First-principles data

Crystal; Symmetry; System; Theory; Remark; Result; observed
EuAuIn; Pnma; -; PBE+U; -; energy of formation -0.7 eV per atom; -
Sr2Mn2O5; Pbam; spins ferromagnetic; WC; -; largest spin moment on one atom 3.247 μB; Sr2Mn2O5 (Pbam): ordered moment = 3.44 μB (for Mn, 20 K, neutron powder diffraction)
Si4GeC3; P-43m, No. 215; -3% biaxial strain in the (110) plane, other dimensions held; GGA-PBE; -; "mean distance to the nearest neighbour 1.961 Å; shortest distance from Ge to its first shell of neighbours 2.185 Å; longest distance from Ge to its first shell of neighbours 2.194 Å"; -
GeSc2Se2Te2; I-4m2, No. 119; -2.4% biaxial strain in the (001) plane; r²SCAN; -; strain normal to the (001) plane 0.730 %; -
orthorhombic NiSi; Pnma, No. 62; +1% biaxial strain in the (001) plane; GFN1-xTB (tight binding); doubtful: it relaxed to a cell whose proportions differ from the given one's by over 8%; "energy relative to the unstrained cell 1.072 meV/atom; mean in-plane stress, positive in tension 1.220 GPa"; -
intermetallic RuCoAl; Cmcm, No. 63; +1% biaxial strain in the (001) plane; GGA-PBEsol; -; computed band gap 0.0 eV; -
Ag3AsS3; R3c; -; GGA-PBEsol; -; computed band gap 0.8 eV; band gap = 2.0 eV (approximate)
alpha-Li2O; -; -; LDA; -; "shear modulus (Hill average) 79.67 GPa; Young's modulus (Hill average) 186.5 GPa; elastic constant C11 229.4 GPa; elastic constant C12 26.63 GPa; elastic constant C44 67.78 GPa"; Young's modulus = 140 GPa (ceramic), C11 = 202 GPa (300 K, inelastic neutron scattering), C12 = 21.5 GPa (300 K, inelastic neutron scattering), C44 = 59 GPa (300 K, inelastic neutron scattering)